## CsSnBrI2 perovskite [P4/mmm], (001) in-plane biaxial strain of -0.75%
r²SCAN results
remark: doubtful
energy relative to the unstrained cell: 0.861 meV/atom

## Li2PdO2 [Immm], ε_[010] = -1.5%, uniaxial
r2SCAN+rVV10 results
volume: 10.1 Å³ per atom
measured: unstrained Li2PdO2 (Immm): volume 10.41 Å³/atom (diffraction)

## alpha-quartz SiO2
LDA results
volume: 11.6 Å³ per atom
measured: volume 12.55 Å³/atom (diffraction)

## YB2 [P6/mmm], keeping the ScB2 lattice
r²SCAN results
elastic Debye temperature: 924.8 K

## RhAuPb4 [I422], (001) in-plane biaxial strain of +2%
GGA-PBE results
lattice constant a: 7.256 Å
lattice constant c: 5.760 Å
density: 12.36 g/cm³
mean distance to the nearest neighbour: 3.015 Å
shortest distance from Pb to its first shell of neighbours: 3.083 Å
longest distance from Pb to its first shell of neighbours: 3.855 Å

## PbTe2O5 [P21/c]
MACE-MPA-0 (machine-learned potential) results
shear modulus (Hill average): 10.63 GPa
Young's modulus (Hill average): 26.23 GPa
Poisson's ratio (Hill average): 0.233
longitudinal speed of sound in a polycrystal: 2.308 km/s
transverse speed of sound in a polycrystal: 1.361 km/s
elastic Debye temperature: 166.5 K

## Cs2LiInCl6 [P4/mmm], (001) in-plane biaxial strain of -0.8%
GGA-PBEsol results
volume: 27.6 Å³ per atom
measured: unstrained Cs2LiInCl6 (R-3m): volume 28.02 Å³/atom (diffraction)

## B1 InN
r²SCAN results
Poisson's ratio (Hill average): 0.258
longitudinal speed of sound in a polycrystal: 6.236 km/s
transverse speed of sound in a polycrystal: 3.559 km/s
elastic Debye temperature: 505.1 K
measured: InN (P63mc): Debye temperature 660 K (calorimetric, fit over narrow temperature range, heat capacity Debye fit)